Calculated properties

compound, space group, system, lab value, method, remark, result
wurtzite BeO, P63mc, -, "thermal conductivity = 240 W/(m K) (298 K), thermal conductivity = 370 W/(m K) (bromellite, in the basal plane), thermal conductivity = 2.2 W/(cm K) (ceramic, 99.5% BeO)", DFT-r2SCAN, -, mean lattice thermal conductivity at 300 K 352.8 W/(m K); lattice thermal conductivity across the c axis at 300 K 355.4 W/(m K); lattice thermal conductivity along the c axis at 300 K 347.5 W/(m K); mean lattice thermal conductivity at 300 K with a single isotope of each element 360.9 W/(m K)
InGaPSb, P3m1, -, -, PET-OMat-S (machine-learned potential), -, mean lattice thermal conductivity at 300 K 3.212 W/(m K); lattice thermal conductivity across the c axis at 300 K 3.514 W/(m K); lattice thermal conductivity along the c axis at 300 K 2.607 W/(m K); mean lattice thermal conductivity at 300 K with a single isotope of each element 3.227 W/(m K)
Si3GeSn2, I-4m2, +1% biaxial strain in the (001) plane, -, PET-OMat-S (machine-learned potential), -, mean lattice thermal conductivity at 300 K 42.83 W/(m K); lattice thermal conductivity across the c axis at 300 K 48.17 W/(m K); mean lattice thermal conductivity at 300 K with a single isotope of each element 53.07 W/(m K)
magnesium monoxide, P42/mnm, uniaxial strain ∥ [110]: -1%, "unstrained MgO (Fm-3m): thermal conductivity = 37 W/(m K) (ceramic, 300 K), thermal conductivity = 36 W/(m K) (approximate value), thermal conductivity = 37.7 W/(m K) (298 K)", DFT-r2SCAN, -, mean lattice thermal conductivity at 300 K 79.63 W/(m K); lattice thermal conductivity across the c axis at 300 K 71.35 W/(m K); lattice thermal conductivity along the c axis at 300 K 96.19 W/(m K); mean lattice thermal conductivity at 300 K with a single isotope of each element 86.73 W/(m K)
wurtzite zinc telluride, -, "+2.25% shear, axes [0001] and [1-100]", "unstrained ZnTe (F-43m): thermal conductivity = 0.18 W/(cm K) (300 K, lattice part), thermal conductivity = 13.21 W/(m K) (295 K, photopyroelectric diffusivity and effusivity); unstrained ZnTe (cubic, F-43m): thermal conductivity = 0.18 W/(cm K) (300 K)", DFT-r2SCAN, -, mean lattice thermal conductivity at 300 K 15.10 W/(m K); lattice thermal conductivity across the c axis at 300 K 15.36 W/(m K); lattice thermal conductivity along the c axis at 300 K 14.59 W/(m K); mean lattice thermal conductivity at 300 K with a single isotope of each element 15.65 W/(m K)
aluminium thiophosphate, I-4, biaxially strained by +1.5% in the (001) plane, -, PET-OMat-S (machine-learned potential), -, mean lattice thermal conductivity at 300 K 7.891 W/(m K); lattice thermal conductivity across the c axis at 300 K 7.890 W/(m K); lattice thermal conductivity along the c axis at 300 K 7.893 W/(m K); mean lattice thermal conductivity at 300 K with a single isotope of each element 7.948 W/(m K)
Hg2Zn3Se5, R3m, -, -, DFT-PBEsol, doubtful: two programs disagree under PBEsol, mean lattice thermal conductivity at 300 K 1.096 W/(m K); lattice thermal conductivity across the c axis at 300 K 1.456 W/(m K); mean lattice thermal conductivity at 300 K with a single isotope of each element 1.120 W/(m K)
GeSi2, C2/m, -, -, PET-OMat-S (machine-learned potential), -, mean lattice thermal conductivity at 300 K 47.08 W/(m K); mean lattice thermal conductivity at 300 K with a single isotope of each element 52.86 W/(m K)
beta-cristobalite-type GeO2, I-42d, -, "GeO2 (P42/mnm): thermal conductivity = 52.9 W/(m K) (film, 1100 nm, along c, 300 K, time-domain thermoreflectance)", PET-OMat-S (machine-learned potential), -, mean lattice thermal conductivity at 300 K 16.57 W/(m K); lattice thermal conductivity across the c axis at 300 K 18.15 W/(m K); lattice thermal conductivity along the c axis at 300 K 13.39 W/(m K); mean lattice thermal conductivity at 300 K with a single isotope of each element 16.96 W/(m K)
Al5As4Sb, I-4m2, uniaxial strain ∥ [001]: +1%, -, PET-OMat-S+D3(BJ) (machine-learned potential), -, mean lattice thermal conductivity at 300 K 32.41 W/(m K); lattice thermal conductivity across the c axis at 300 K 38.51 W/(m K); mean lattice thermal conductivity at 300 K with a single isotope of each element 32.62 W/(m K)
Mg4ZnO5, I4/mmm, at p = 9 GPa, -, DFT-r2SCAN, -, mean lattice thermal conductivity at 300 K 33.11 W/(m K); lattice thermal conductivity across the c axis at 300 K 37.45 W/(m K); mean lattice thermal conductivity at 300 K with a single isotope of each element 35.46 W/(m K)
silver aluminium oxide, P63/mmc, uniaxial strain ∥ [1-100]: +2.25%, -, PET-OMAD-S+D3(BJ) (machine-learned potential), -, mean lattice thermal conductivity at 300 K 41.09 W/(m K); lattice thermal conductivity across the c axis at 300 K 43.79 W/(m K); lattice thermal conductivity along the c axis at 300 K 35.68 W/(m K); mean lattice thermal conductivity at 300 K with a single isotope of each element 41.60 W/(m K)
spinel magnesium indate, -, -, -, DFT-PBEsol, -, mean lattice thermal conductivity at 300 K 22.55 W/(m K); mean lattice thermal conductivity at 300 K with a single isotope of each element 22.64 W/(m K)
InGaAl2O6, R-3, +1% uniaxial strain along [0001], -, PET-OMAD-S (machine-learned potential), -, mean lattice thermal conductivity at 300 K 8.381 W/(m K); lattice thermal conductivity across the c axis at 300 K 9.186 W/(m K); lattice thermal conductivity along the c axis at 300 K 6.770 W/(m K); mean lattice thermal conductivity at 300 K with a single isotope of each element 8.403 W/(m K)
CsNa2BN2, I4/mmm, -, -, DFT-r2SCAN, -, mean lattice thermal conductivity at 300 K 2.858 W/(m K); lattice thermal conductivity across the c axis at 300 K 3.190 W/(m K); lattice thermal conductivity along the c axis at 300 K 2.195 W/(m K); mean lattice thermal conductivity at 300 K with a single isotope of each element 2.856 W/(m K)
zinc-blende SiGe, F-43m, -, -, DFT-r2SCAN, -, mean lattice thermal conductivity at 300 K 136.4 W/(m K); mean lattice thermal conductivity at 300 K with a single isotope of each element 208.8 W/(m K)
ScAl7N8, P3m1, -, -, PET-OMAD-S (machine-learned potential), -, mean lattice thermal conductivity at 300 K 105.5 W/(m K); lattice thermal conductivity across the c axis at 300 K 136.5 W/(m K); lattice thermal conductivity along the c axis at 300 K 43.48 W/(m K); mean lattice thermal conductivity at 300 K with a single isotope of each element 105.6 W/(m K)
Cu2ZnSnS4, I-42m, -, "thermal conductivity = 3 W/(m K) (300 K, measured total conductivity of a poor electrical conductor)", DFT-r2SCAN, -, mean lattice thermal conductivity at 300 K 9.805 W/(m K); lattice thermal conductivity across the c axis at 300 K 10.04 W/(m K); lattice thermal conductivity along the c axis at 300 K 9.331 W/(m K); mean lattice thermal conductivity at 300 K with a single isotope of each element 9.933 W/(m K)
In2GaAlP4, I-4, -, -, PET-MAD-S 1.6 (machine-learned potential), -, mean lattice thermal conductivity at 300 K 26.22 W/(m K); lattice thermal conductivity across the c axis at 300 K 27.14 W/(m K); lattice thermal conductivity along the c axis at 300 K 24.39 W/(m K); mean lattice thermal conductivity at 300 K with a single isotope of each element 26.41 W/(m K)
ScCu2InO4, P-3m1, -, -, PET-OMat-S (machine-learned potential), -, mean lattice thermal conductivity at 300 K 16.26 W/(m K); lattice thermal conductivity across the c axis at 300 K 14.73 W/(m K); lattice thermal conductivity along the c axis at 300 K 19.33 W/(m K); mean lattice thermal conductivity at 300 K with a single isotope of each element 16.64 W/(m K)
In2AlN3, P63mc, -, -, PET-MAD-S 1.6+D3(BJ) (machine-learned potential), -, mean lattice thermal conductivity at 300 K 59.68 W/(m K); lattice thermal conductivity across the c axis at 300 K 64.73 W/(m K); lattice thermal conductivity along the c axis at 300 K 49.59 W/(m K); mean lattice thermal conductivity at 300 K with a single isotope of each element 60.15 W/(m K)
zinc-blende CdTe, F-43m, -, "thermal conductivity = 5.85 W/(m K) (sphalerite, 300 K)", PET-OMat-S (machine-learned potential), doubtful, mean lattice thermal conductivity at 300 K 5.793 W/(m K); mean lattice thermal conductivity at 300 K with a single isotope of each element 5.897 W/(m K)
lithium niobite, P63/mmc, -, -, PET-MAD-S 1.6+D3(BJ) (machine-learned potential), -, mean lattice thermal conductivity at 300 K 15.83 W/(m K); lattice thermal conductivity across the c axis at 300 K 21.14 W/(m K); lattice thermal conductivity along the c axis at 300 K 5.206 W/(m K); mean lattice thermal conductivity at 300 K with a single isotope of each element 15.96 W/(m K)
ZnCdTe2, P-4m2, -, "Cd0.5Zn0.5Te (alloy, F-43m): thermal conductivity = 2.473 W/(m K) (295 K, photopyroelectric diffusivity and effusivity)", PET-OMat-S+D3(BJ) (machine-learned potential), -, mean lattice thermal conductivity at 300 K 5.450 W/(m K); lattice thermal conductivity across the c axis at 300 K 5.668 W/(m K); lattice thermal conductivity along the c axis at 300 K 5.014 W/(m K); mean lattice thermal conductivity at 300 K with a single isotope of each element 5.568 W/(m K)
GeSn3O8, Pmmm, -, -, PET-OMat-S (machine-learned potential), -, mean lattice thermal conductivity at 300 K 16.24 W/(m K); mean lattice thermal conductivity at 300 K with a single isotope of each element 16.75 W/(m K)
Mg3Ga2O6, R3m, -, -, DFT-r2SCAN, doubtful, mean lattice thermal conductivity at 300 K 6.970 W/(m K); lattice thermal conductivity across the c axis at 300 K 8.328 W/(m K); lattice thermal conductivity along the c axis at 300 K 4.254 W/(m K); mean lattice thermal conductivity at 300 K with a single isotope of each element 7.061 W/(m K)
sphalerite (zinc monosulfide), -, "+3% shear, axes [110] and [001]", "unstrained ZnS (zincblende, F-43m): thermal conductivity = 26.4 W/(m K) (273 K, natural mineral)", PET-OMAD-S (machine-learned potential), -, mean lattice thermal conductivity at 300 K 39.74 W/(m K); mean lattice thermal conductivity at 300 K with a single isotope of each element 45.73 W/(m K)
Mg2ZnN2, I4/mmm, -, -, DFT-r2SCAN, -, mean lattice thermal conductivity at 300 K 18.28 W/(m K); lattice thermal conductivity across the c axis at 300 K 17.10 W/(m K); lattice thermal conductivity along the c axis at 300 K 20.64 W/(m K); mean lattice thermal conductivity at 300 K with a single isotope of each element 19.52 W/(m K)
bismuth oxyselenide, I4/mmm, at p = 10 GPa, "Bi2O2Se (I4/mmm) at ambient pressure: thermal conductivity = 1 W/(m K) (polycrystal, 295 K, measured total); Bi2O2Se (I4/mmm) at ambient pressure: thermal conductivity = 1.74 W/(m K) (single crystal, in the basal plane, 300 K, frequency-domain thermoreflectance), thermal conductivity = 0.92 W/(m K) (single crystal, along c, 300 K, frequency-domain thermoreflectance)", DFT-r2SCAN, doubtful: two programs disagree under PBEsol, mean lattice thermal conductivity at 300 K 6.294 W/(m K); lattice thermal conductivity across the c axis at 300 K 7.499 W/(m K); lattice thermal conductivity along the c axis at 300 K 3.884 W/(m K); mean lattice thermal conductivity at 300 K with a single isotope of each element 6.402 W/(m K)
GaO, Immm, at 4 GPa, -, PET-OMAD-S (machine-learned potential), -, mean lattice thermal conductivity at 300 K 14.61 W/(m K); mean lattice thermal conductivity at 300 K with a single isotope of each element 14.72 W/(m K)
Zn3Se2S, Cmc21, -, -, DFT-PBEsol, -, mean lattice thermal conductivity at 300 K 14.33 W/(m K); mean lattice thermal conductivity at 300 K with a single isotope of each element 14.88 W/(m K)
aluminum orthoarsenate, I-4, -, -, PET-OMat-S+D3(BJ) (machine-learned potential), -, mean lattice thermal conductivity at 300 K 12.92 W/(m K); lattice thermal conductivity across the c axis at 300 K 14.35 W/(m K); lattice thermal conductivity along the c axis at 300 K 10.05 W/(m K); mean lattice thermal conductivity at 300 K with a single isotope of each element 12.92 W/(m K)